SCAN run on Ba₂F₁₂GePb (space group C2/m, no. 12), -4.5% uniaxial strain parallel to [010] finished: CBM effective mass = 1.29 mₑ
PW91 run on platinum dioxide, isolated sheet, both in-plane lattice constants changed by +1.6% finished: electron affinity = 5.7 eV
DFT (PBEsol) run on HfCrTiN3 (space group P3m1) (remark: not the ground state) finished: net magnetization = 0.3 μB per atom
DFT (PBEsol) run on LuO₃Y (space group P3m1, no. 156), at a pressure of 10 GPa (remark: doubtful) finished: direction-averaged hole mass mh (harmonic mean) = 0.792 mₑ
DFT (LDA) run on HgPbTe₂ (space group R-3m, no. 166) finished: C13 = 52.17 GPa, C33 = 80.53 GPa, C44 = 27.99 GPa, Poisson's ratio (Hill) = 0.354, longitudinal wave velocity of the polycrystalline aggregate = 3.083 km s⁻¹, polycrystalline transverse sound velocity = 1.467 km s⁻¹
DFT (PBE) run on AuIn₂Sn (space group P-3m1, no. 164) finished: average volume per atom = 27 Å3/atom
PBE+SOC run on LuF3 (space group P-3m1), at 12 GPa finished: computed minimum vertical band gap = 6.646 eV
DFT (LDA) run on Fe3RhCo2 (space group Pmma), +1.6% uniaxial strain along [001] finished: average DOS within approximately ±0.4 eV of the Fermi level = 0.909 states/eV per atom, electron spin polarization in an energy window around EF = -56.09 %, largest atomic spin magnetic moment = 2.931 μB
LAK run on titanium nitride (remark: without LO-TO splitting) finished: highest Γ-point phonon frequency = 531 cm^-1
SevenNet-l3i5 (machine-learned potential) run on As₂B₃GaSb₂ (space group P3m1, no. 156), -0.8% uniaxial strain parallel to [0001] finished: strain-induced change in total energy = 0.624 meV/atom, σ (uniaxial, tension positive) = -1.391 GPa
WC run on enargite-type copper selenophosphate (remark: doubtful: the gap is so narrow that the bands may be crossed or inverted) finished: computed minimum vertical band gap = 0.027 eV [lab value: band gap 1.35 eV (optical band gap)]
DFT (LDA) run on 3C-silicon carbide (space group F-43m, no. 216) (remark: doubtful: it includes the strain energy of another functional's geometry) finished: total energy with respect to the P3m1 structure = -0.31 meV/atom
AM05 run on YTaO4 (space group P-4m2) finished: computed minimum vertical band gap = 2.841 eV [lab value: YTaO4 (C2/c): optical gap 5.0 eV (single crystal, absorption edge from Tauc plots of polarized transmittance)]
hybrid DFT (HSE06) run on Hf6S10TeSe, sheet finished: electron affinity = 4.8 eV
PBEsol+D3(BJ) run on Ga6P4SbAs (space group Cm) finished: computed E_gap = 0.8 eV
HSE06@PBE run on Al₃InSb₄ (space group Pmm2, no. 25), (100) in-plane biaxial strain of -2.25%, no out-of-plane cell relaxation finished: computed minimum vertical band gap = 1.565 eV